According to HSEsol, Bi$_3$Sb in No. 6 (uniaxial [001] strain of +1.5%) has a theoretical band gap of 0.00 eV. In the lab, unstrained ZrO2 (monoclinic, P21/c) shows a highest zone-centre phonon of 753 cm⁻¹ (powder, Raman spectroscopy). At the PET-OMAD-S (machine-learned potential) level, polar orthorhombic zirconia (-1% isotropic strain within the (001) plane) (remark: without LO-TO splitting) shows a highest phonon wavenumber at q = 0 (without LO–TO splitting) of 714 cm-1. At the DFT-PBE level, CsMoO$_8$ScW in No. 156 shows a cell volume per atom of 21.1 Å3/atom. Experimentally, ScNbO4 (monoclinic wolframite-type, P2/c) has a band gap of 4.8 eV (powder, UV-vis diffuse reflectance). According to RPBE, ScNbO$_4$ (scandium niobate) in No. 115 has a theoretical band gap of 1.92 eV. At the EAM (force field) level, NiCo5Pd2 in P3m1 (-3% biaxial strain in the (0001) plane) shows a ΔE vs. the undeformed cell of 24.09 meV/atom and a mean biaxial stress (tension positive) of -11.39 GPa. According to DFT-PBEsol, Al2NP in P3m1 (+2.4% uniaxial strain along [1-100]) (remark: doubtful: the k-mesh, or the interpolation on it, may be too coarse; without LO-TO splitting) has a highest phonon wavenumber at q = 0 (without LO–TO splitting) of 643 cm-1. According to RPBE, Se$_5$TaV in No. 107 has an electronic DOS in a window of about ±0.2 eV centered on the Fermi energy of 0.654 states/eV per atom. At the DFT-PBE level, Co$_2$MgS$_2$Sn$_2$ in No. 12 (-1.5% isotropic strain within the (001) plane) shows a maximum first-shell Sn–neighbour separation r$_{max}$ of 3.055 angstrom and a strain perpendicular to the (001) plane of 1.240 %. In experiments on PbTiO3 (P4mm) at ambient pressure, the volume is 12.63 Å³/atom (diffraction). According to PET-MAD-S 1.6 (machine-learned potential), tetragonal lead titanate in No. 99 (at p = 4 GPa) has a cell volume per atom of 12.2 Å3/atom. In the lab, SnO (P4/nmm) shows a smallest direct gap of 2.27 eV. According to LDA (VWN), tetragonal tin monoxide (remark: doubtful: the gap is so narrow that the bands may be crossed or inverted) has a theoretical direct gap E$_g$,dir of 1.865 eV. At the DFT-PBEsol level, VO$_2$ (vanadium dioxide) in No. 139 (-0.5% isotropic strain within the (100) plane) shows an electronic DOS in a window of about ±0.4 eV centered on the Fermi energy of 0.512 states/eV per atom, a spin polarisation in the vicinity of the Fermi level of 44.17 %, a largest atomic spin magnetic moment of 0.707 μ_B, a ΔE vs. the undeformed cell of 0.152 meV/atom and a mean biaxial stress (tension positive) of -0.166 GPa. In the lab, Se (P3121) shows a volume of 26.10 Å³/atom (diffraction). At the DFT (LDA) level, Se (selenium) in No. 152 shows a cell volume per atom of 23.1 Å3/atom. At the DFT-PBEsol level, BiNbSe$_6$Sr$_2$ in No. 123 (remark: doubtful) shows an electronic DOS in a window of about ±0.2 eV centered on the Fermi energy of 0.179 states/eV per atom. At the DFT-PBE level, ordered MnSe$_{0.75}$Te$_{0.25}$ in No. 25 (uniaxial [100] strain of -3.6%) shows a largest atomic spin magnetic moment of 3.904 μ_B, a ΔE vs. the undeformed cell of 6.630 meV/atom and an applied uniaxial stress (σ > 0 for tension) of -2.804 GPa. According to HSE06@PBE, BaBiCl$_8$La in No. 5 (uniaxial [010] strain of -1%) has a theoretical band gap of 4.51 eV. According to DFT-PBE, Ba$_2$O$_6$PbSn in No. 123 has an E$_f$ of -1.90 eV per atom. According to DFT-r2SCAN, CN$_3$NbW$_3$ in No. 156 has an electronic DOS in a window of about ±0.2 eV centered on the Fermi energy of 0.369 states/eV per atom. According to PBE+D3(BJ), In5AlP4As2 in Cm (+1% biaxial strain in the (001) plane) has a directionally averaged hole effective mass (harmonic mean) of 0.108 m_e. Experiment gives Fe0.5Ni0.5 (alloy, Fm-3m) an ordered moment of 2.6 μB (for Fe, neutron diffraction and magnetometry). According to DFT-r2SCAN, NiFe in Pm-3m has an electronic DOS in a window of about ±0.2 eV centered on the Fermi energy of 1.263 states/eV per atom, an avg. Fermi velocity v$_F$ of 2.975 10⁵ m/s, a spin polarisation in the vicinity of the Fermi level of -77.14 % and a largest atomic spin magnetic moment of 3.047 μ_B. At the HSE06@PBE level, ordered Hg$_{0.25}$Zn$_{0.75}$Te in No. 156 shows a theoretical direct gap E$_g$,dir of 1.000 eV. At the DFT-r2SCAN level, AlTaO$_4$ (aluminum tantalate) in No. 36 (remark: doubtful: it includes the strain energy of another functional's geometry) shows an E$_f$ of -2.94 eV per atom. According to DFT-PBE, C$_4$Hf$_4$OZr in No. 160 has an E$_f$ of -1.34 eV per atom. According to DFT-PBE, W2MoSi6 in C2/m (+1.2% uniaxial strain along [001]) (remark: doubtful) has an electronic DOS in a window of about ±0.2 eV centered on the Fermi energy of 0.090 states/eV per atom. Experimentally, C (Fd-3m) has a volume of 5.67 Å³/atom (323 K, diffraction). At the DFT-r2SCAN level, cubic diamond (carbon) shows a cell volume per atom of 5.6 Å3/atom.